- tetragonal AsNi5Si in P4/mmm: SCAN+rVV10 density of states within about 0.2 eV of the Fermi level 0.522 states/eV per atom
- orthorhombic ruthenium diboride, -0.5% biaxial strain in the (010) plane: HSE06 density of states within about 0.2 eV of the Fermi level 0.121 states/eV per atom
- MgZn2Te3 in P3m1: PET-OMAD-S (machine-learned potential) formation energy -0.5 eV per atom
- tetragonal Al2SSe2 in I41md: rev-vdW-DF2 formation energy -0.9 eV per atom
- MgZnLa4N4 in Cmmm: r2SCAN density of states within about 0.4 eV of the Fermi level 0.322 states/eV per atom, highest zone-centre vibration of the computed cell 468.2 cm⁻¹
- orthorhombic AlGaNSb in Pmn21: MACE-MPA-0 (machine-learned potential) (remark: doubtful: it relaxed to a cell whose proportions differ from the given one's by over 8%) lowest optical phonon at the zone centre (negative if imaginary) 34.82 cm⁻¹
- Sr4PbS5 in I4/mmm: SOGGA11 electron effective mass 0.23 electron masses
- WNi6Zn in P4/mmm: HSE06 (remark: without LO-TO splitting) highest zone-center phonon 282 cm⁻¹
- LaScNi2 in Amm2: r2SCAN volume 19 Å³ per atom
- tetragonal Ba2LiOSb in P4/mmm: r2SCAN density 5.082 g/cm³, mean distance to the nearest neighbour 2.727 Å, lattice constant a 5.448 Å, lattice constant c 4.617 Å, mean distance from the Li site to its 2 nearest neighbours 2.308 Å
- hexagonal Ag3Nb4 in P6/mmm: r2SCAN formation energy 0.3 eV per atom
- orthorhombic CGe4SiSn2 in Fmm2, +0.8% uniaxial strain along [001]: HSE06 energy relative to the unstrained cell 0.473 meV/atom, uniaxial stress, positive in tension 0.851 GPa
- monoclinic Ga3InP3Sb in Pm: MACE-MPA-0 (machine-learned potential) elastic Debye temperature 296.1 K
- orthorhombic GeS in Pnma, +1.6% uniaxial strain along [001], other dimensions held: r2SCANh computed smallest direct gap 1.940 eV; vs experiment: unstrained GeS (Pnma): smallest direct gap 1.6 eV (single crystal, room-temperature absorption)
- orthorhombic CdMnS2 in Pmm2: PBEsol+DMFT (remark: not the ground state) largest lasting moment of a d shell in the paramagnet 4.805 μB, largest instantaneous moment of a d shell 4.825 μB
- In2AlP2N in P3m1: PBEsol (remark: without LO-TO splitting) highest zone-center phonon 503 cm⁻¹
- orthorhombic Pd2Ta in Immm: MS2 mean Fermi velocity 5.163 10⁵ m/s
- tetragonal AgK2O4Sb in I-4: PBEsol formation energy -1.2 eV per atom
- tetragonal CoIn4 in I4/m, on the lattice of Mg4Co: HSE06 density of states within about 0.2 eV of the Fermi level 0.529 states/eV per atom
- Rb2AcLaSe4 in P2/m: r2SCAN+SOC formation energy -2.1 eV per atom
- MgCdMn4Te6 in P3m1, on the lattice of MgCdZn4Te6: r2SCAN mean distance to the nearest neighbour 2.692 Å, mean distance from the Mn site to its 4 nearest neighbours 2.691 Å
- rhombohedral dibismuth triselenide in R-3c: PBEsol (remark: without LO-TO splitting) highest zone-center phonon 171 cm⁻¹; vs experiment: Bi2Se3 (R-3m): highest zone-centre phonon 174.5 cm⁻¹ (single crystal, Raman scattering)
- tetragonal AgCdY2 in P4/mmm, -1.2% biaxial strain in the (001) plane: HISS computed band gap 0.0 eV
- trigonal BrNaO6Pd in P312: r2SCAN computed band gap 1.9 eV
- NaSr2RbCl6 in R3: PBEsol (remark: without LO-TO splitting) highest zone-center phonon 232 cm⁻¹
- rhombohedral sodium lanthanum titanate in R3: SevenNet-l3i5 (machine-learned potential) elastic constant C44 26.43 GPa, Poisson's ratio (Hill average) 0.346, longitudinal speed of sound in a polycrystal 6.044 km/s, transverse speed of sound in a polycrystal 2.934 km/s, elastic Debye temperature 429.9 K
- orthorhombic CoFeNNiZn in Pmmm: r2SCAN density 7.896 g/cm³, mean distance to the nearest neighbour 2.031 Å, mean distance from Fe to its 2 nearest neighbours 1.880 Å, mean distance from Co to its 2 nearest neighbours 1.866 Å
- hexagonal AsHf4N2Sb in P-6m2: HSE06 density of states within about 0.2 eV of the Fermi level 0.256 states/eV per atom
- cubic AgCa2Cd in Fm-3m: r2SCAN density of states within about 0.2 eV of the Fermi level 0.750 states/eV per atom, mean Fermi velocity 6.379 10⁵ m/s, Drude plasma energy (mean over directions) 6.195 eV, resistivity times mean free path, ρλ (mean over directions) 10.31 10⁻¹⁶ Ω m²
- tetragonal AgInZn in P4/nmm: HSE06 (remark: doubtful: it includes the strain energy of another functional's geometry) formation energy 0.0 eV per atom
- trirutile-type magnesium ditantalate, +3% biaxial strain in the (001) plane: PBEsol static dielectric constant 37; vs experiment: unstrained MgTa2O6 (P42/mnm): static permittivity 28 (ceramic, 298 K)
- monoclinic Pb2PtS6 in C2/m: rVV10 volume 22 Å³ per atom